Calculated properties

ScTaO3S (space group P-1) / r2SCAN+rVV10 / volume 13.9 Å³ per atom
Cu2 N4 Si1 Sn3 (space group P21) / r2SCAN+rVV10 / volume 18.5 Å³ per atom
Cu1 Se1 (space group R-3m) / r2SCAN+rVV10 / volume 20.0 Å³ per atom [experiment: Cu1 Se1 (P63/mmc): volume 19.31 Å³/atom (diffraction)]
Mg4Cd2Pb3 (space group Immm) / r2SCAN / volume 27.3 Å³ per atom